Simulation summary

1. Sr2CrSnO6 (Fm-3m): r2SCAN mean atomic volume 12.3 A^3/atom
2. ZrMo2N3 (P6_322): PET-OMat-S (machine-learned potential) mean atomic volume 10.8 A^3/atom
3. Be12Ta (I4/mmm): PBEsol mean atomic volume 8.6 A^3/atom
4. MgO (Fm-3m): PBE mean atomic volume 9.6 A^3/atom [observed: volume = 9.44 Å³/atom (diffraction)]
5. H2CdO2 (P-3m1): PBE+D3(BJ) mean atomic volume 10.0 A^3/atom [observed: H2CdO2 (Cm): volume = 9.85 Å³/atom (diffraction)]
6. rutile titania: r2SCAN mean atomic volume 10.4 A^3/atom [observed: volume = 10.41 Å³/atom (diffraction)]
7. PbSi5C5Sn (P3m1), +1.6% biaxial strain in the (0001) plane: rev-vdW-DF2 mean atomic volume 14.1 A^3/atom
8. NaVS2 (C2/m), +1.5% biaxial strain in the (001) plane: PBEsol mean atomic volume 17.3 A^3/atom [observed: unstrained NaVS2 (R3m): volume = 16.98 Å³/atom (diffraction)]
9. Ti2CN (P-3m1): PBE mean atomic volume 9.9 A^3/atom
10. PtCoPd6 (R-3m): PBEsol mean atomic volume 14.4 A^3/atom
11. Fe2GeSi (P-6m2), ε_biax = +1% in the (0001) plane: MACE-MPA-0 (machine-learned potential) mean atomic volume 13.7 A^3/atom
12. AlBiFe2O6 (R3), at 3 GPa: PET-OMat-S (machine-learned potential) mean atomic volume 11.2 A^3/atom
13. hexagonal trisodium antimonide (P6_3/mmc): LDA mean atomic volume 27.2 A^3/atom [observed: volume = 29.48 Å³/atom (diffraction)]
14. Cu4In3GaO8 (P2/m): PET-OMAD-S (machine-learned potential) mean atomic volume 13.0 A^3/atom
15. TiMo3N4 (P-6m2), uniaxial strain ∥ [11-20]: +1.6%: PBEsol mean atomic volume 9.8 A^3/atom
16. InPb (R-3m): PET-OMat-S (machine-learned potential) mean atomic volume 30.0 A^3/atom